- CsVN2 in #227: r2SCAN, at 300 K with vibrations equilibrium volume at 300 K (r2SCAN + phonons) 18.09 A^3/atom
- ZnScGaS4 in I-4: r2SCAN, at 300 K with vibrations equilibrium volume at 300 K (r2SCAN + phonons) 22.91 A^3/atom
- Pt2HfO6 in #162: r2SCAN, at 300 K with vibrations equilibrium volume at 300 K (r2SCAN + phonons) 11.46 A^3/atom
- wolframite InTaO4 in #13: r2SCAN, at 300 K with vibrations equilibrium volume at 300 K (r2SCAN + phonons) 12.18 A^3/atom; vs lab value: volume = 11.98 Å³/atom (diffraction)
- CoTe in #194: r2SCAN, at 300 K with vibrations equilibrium volume at 300 K (r2SCAN + phonons) 18.98 A^3/atom
- HfZrCu2 in P4mm: r2SCAN, at 300 K with vibrations equilibrium volume at 300 K (r2SCAN + phonons) 17.16 A^3/atom
- YAl(BO3)2 in R-3: r2SCAN, at 300 K with vibrations equilibrium volume at 300 K (r2SCAN + phonons) 9.83 A^3/atom
- Ni5O4S in #194: r2SCAN, at 300 K with vibrations equilibrium volume at 300 K (r2SCAN + phonons) 10.03 A^3/atom
- MnGeO4 in Cmmm: r2SCAN, at 300 K with vibrations equilibrium volume at 300 K (r2SCAN + phonons) 9.36 A^3/atom
- TbB3O6 in #15: r2SCAN, at 300 K with vibrations equilibrium volume at 300 K (r2SCAN + phonons) 9.72 A^3/atom; vs lab value: volume = 9.72 Å³/atom (293 K, diffraction)
- 4H-Si in #194: r2SCAN, at 300 K with vibrations equilibrium volume at 300 K (r2SCAN + phonons) 20.27 A^3/atom; vs lab value: Si (Fd-3m): volume = 20.02 Å³/atom (298 K, diffraction)
- TiNb3O6 in #148: r2SCAN, at 300 K with vibrations equilibrium volume at 300 K (r2SCAN + phonons) 13.17 A^3/atom